First-principles data

With DFT-HSE06, we obtain for the (110) surface of MgMnAu2 in P4/mmm (11.3 Å film) (remark: doubtful: it includes the strain energy of another functional's geometry) a surface energy σ of 0.91 J m-2.

With PET-OMat-S (machine-learned potential), we obtain for orthorhombic ZrTi2Pt4Si4 in Imm2 a bulk modulus K of 179 GPa.

Calculations on Au substituting for Si in β-Y2Si2O7 in C2/m (1 in 6) with DFT-HSE06 yield a calculated width of the largest electronic gap close to E_F of 2.338 eV, a calculated energy gap between occupied and unoccupied states of 1.985 eV, a total magnetization of the cell of 1 μB and a largest atomic spin magnetic moment of 0.595 μB.

Measurements on InAs (F-43m) find a bulk modulus of 57.9 GPa (from measured elastic constants). Calculations on wurtzite InAs in P63mc with GFN1-xTB (tight binding) yield a bulk modulus K of 53 GPa.

With mBEEF, we obtain for the tetragonal Sc5GaTe4(110) surface in I4/m (film 12.9 angstroms in thickness) a vacuum work function of 3.45 eV.

Calculations on a neutral W vacancy in WMo5Al2 in P-4m2 (32-atom cell) with DFT-r2SCAN yield an electronic density of states near the Fermi level (within about 0.4 eV) of 0.517 states/eV per atom.

With DFT-r2SCAN, we obtain for the Ni_{Cu} defect in trigonal Mg3Y3Cu2Zn in P31m (1 out of 6) an electronic density of states near the Fermi level (within about 0.4 eV) of 0.725 states/eV per atom.

Calculations on the (100) surface of CaScSe2 in P4/nmm (9.9 Å film) with DFT-PBEsol (remark: doubtful) yield an electronic density of states near the Fermi level (within about 0.2 eV) of 0.585 states/eV per atom.